Simulation summary

We ran r2SCAN+D3(BJ) on In4Se5S (space group Cm) (-1.2% uniaxial strain along [010]) (remark: without LO-TO splitting) and found that its highest phonon wavenumber at q = 0 (without LO–TO splitting) is 294 cm-1.
We ran MACE-MPA-0 (machine-learned potential) on Hg3S2Se (space group Immm) (remark: without LO-TO splitting) and found that its highest phonon wavenumber at q = 0 (without LO–TO splitting) is 196 cm-1.
When MoP (space group P-6m2) (+2.4% uniaxial strain along [1-100]) is calculated with PET-MAD-S 1.6 (machine-learned potential) (remark: without LO-TO splitting), the highest phonon wavenumber at q = 0 (without LO–TO splitting) is 370 cm-1. Experimentally, unstrained MoP (P-6m2) has a highest zone-centre phonon of 409 cm⁻¹ (single crystal, Raman at room temperature).
We ran DFT (r2SCAN) on TiNbP$_2$ (space group P$\bar{3}$m1) (remark: without LO-TO splitting) and found that its highest phonon wavenumber at q = 0 (without LO–TO splitting) is 391 cm-1.
We ran DFT (PBEsol) on Ta$_5$Pt (space group Cmmm) (at the lattice parameters of V$_5$Pt) (remark: without LO-TO splitting) and found that its highest phonon wavenumber at q = 0 (without LO–TO splitting) is 282 cm-1.
We ran DFT (PBEsol) on BiGaO$_3$ (space group Cm) (external pressure of 6 GPa) (remark: without LO-TO splitting) and found that its highest phonon wavenumber at q = 0 (without LO–TO splitting) is 658 cm-1.
We ran PET-OMat-S (machine-learned potential) on Rb$_4$Li$_2$BiSb (space group Amm2) (under uniaxial strain of -1.5% in the [001] direction) (remark: without LO-TO splitting) and found that its highest phonon wavenumber at q = 0 (without LO–TO splitting) is 414 cm-1.
When fluorite-type PtAl2 (space group Fm-3m) (-2.4% uniaxial strain along [111]) is calculated with DFT (PBEsol) (remark: without LO-TO splitting), the highest phonon wavenumber at q = 0 (without LO–TO splitting) is 304 cm-1.